Simulation summary

At the PBEsol level, ordered Hf0.25Zr0.75O2 in #115 (+0.8% isotropic strain within the (110) plane) shows a volume of 11.2 A^3/atom.

At the LDA level, CrB-type ThIr shows a volume of 22.5 A^3/atom.

According to SevenNet-l3i5 (machine-learned potential), MgSn3O4 in #8 has a volume of 18.2 A^3/atom.

At the PBEsol level, PtPdSe2S2 in #14 (+0.8% isotropic strain within the (001) plane) shows a volume of 21.2 A^3/atom.

According to LDA, ordered Ge0.9Si0.1 in #160 (-3.6% isotropic strain within the (0001) plane) has a volume of 20.3 A^3/atom.

At the r²SCAN level, rock salt gallium mononitride shows a volume of 9.5 A^3/atom. Measurements on GaN (P63mc) find a volume of 11.52 Å³/atom (diffraction).

According to SevenNet-0 (machine-learned potential), Si3CO8 in C2 has a volume of 12.4 A^3/atom.

According to PET-OMat-S (machine-learned potential), ScHf2TaO8 in I-4 (+1% biaxial strain in the (001) plane) has a volume of 11.3 A^3/atom.

According to MACE-MPA-0 (machine-learned potential), Ru2PtNiGe4 in #6 (+1% strain applied along the [100] axis) has a volume of 15.3 A^3/atom.

At the GFN1-xTB (tight binding) level, SnSi3 in P3m1 (+2.4% uniaxial strain along [1-100]) shows a volume of 24.4 A^3/atom.

According to PBE, BiAlO3 in #194 has a volume of 13.2 A^3/atom.

At the MACE-MPA-0 (machine-learned potential) level, SrCaCo2O4 in #139 (-0.75% isotropic strain within the (110) plane) shows a volume of 13.0 A^3/atom.

According to MACE-MPA-0 (machine-learned potential), Ag2GaAlO4 in #164 has a volume of 12.0 A^3/atom.

At the PBE+U level, K2MnNiF6 in R3m shows a volume of 15.4 A^3/atom.

According to PBE, K2HfWF12 in #65 has a volume of 19.2 A^3/atom.

At the PBE level, YNi4Al in #187 (+2% isotropic strain within the (10-10) plane) shows a volume of 14.6 A^3/atom.